{"formula": "fluorite-type SiO2", "sg": "Fm-3m, no. 225", "xc": "PET-OMat-S (machine-learned potential)", "atomic volume [A^3/atom]": 8.0, "experiment": "SiO2 (P3221): volume 12.56 Å³/atom (diffraction)"}
{"formula": "FeSi-type RuSi", "sg": "P2_13, no. 198", "case": "under biaxial strain of +1.5% in the (001) plane", "xc": "PBEsol", "ΔE vs. the undeformed cell [meV atom⁻¹]": 5.505, "mean biaxial stress (tension positive) [GPa]": 4.504}